Computed values

AgCoP [P4/nmm]
functional: r²SCAN
volume: 14.0 Å³/atom

SnGeSTe [Pm]
functional: rev-vdW-DF2
volume: 29.0 Å³/atom

PbBiO2Br [I4mm]
functional: WC
volume: 20.0 Å³/atom

Pt4Pd5Au3 [Cm]
functional: EAM (force field)
volume: 15.3 Å³/atom

TaCo5 [Cmmm]
functional: r2SCAN+rVV10
volume: 11.5 Å³/atom

Cu2SiSe3 [Imm2]
functional: PET-OMAD-S (machine-learned potential)
volume: 20.3 Å³/atom

ScZn2SbO6 [R3], uniaxial [0001] strain of +3.6%
functional: MACE-MPA-0 (machine-learned potential)
volume: 11.7 Å³/atom

LaYMn2Ru2P4 [C222]
functional: r²SCAN
volume: 15.8 Å³/atom

NiGe (nickel germanide) [P4/nmm], -3% equibiaxial strain in (110)
functional: SCAN+rVV10
volume: 12.1 Å³/atom
lab value: unstrained NiGe (Pnma): volume 13.40 Å³/atom (diffraction)

In2Al2NP3 [Pmm2], uniaxial [010] strain of -1.5%
functional: r²SCAN
volume: 19.8 Å³/atom

AgPF6 (silver hexafluorophosphate) [Fm-3m]
functional: vdW-DF3-opt1
volume: 16.7 Å³/atom

MgZn4SeTe4 [Imm2], uniaxial [001] strain of +2.4%
functional: LDA
volume: 27.4 Å³/atom